DFT results

Within r2SCAN, scheelite-type barium molybdate(VI) (+2.4% uniaxial strain along [100], other dimensions held) (remark: without LO-TO splitting) is found to have a highest Γ-point phonon frequency of 901 cm⁻¹. In the lab, unstrained BaMoO4 (I41/a) shows a highest zone-centre phonon of 892 cm⁻¹ (spontaneous Raman).

Ca2SnO4 [Pbam] (at 12 GPa) was studied in r2SCAN (remark: without LO-TO splitting), where its highest Γ-point phonon frequency equals 666 cm⁻¹.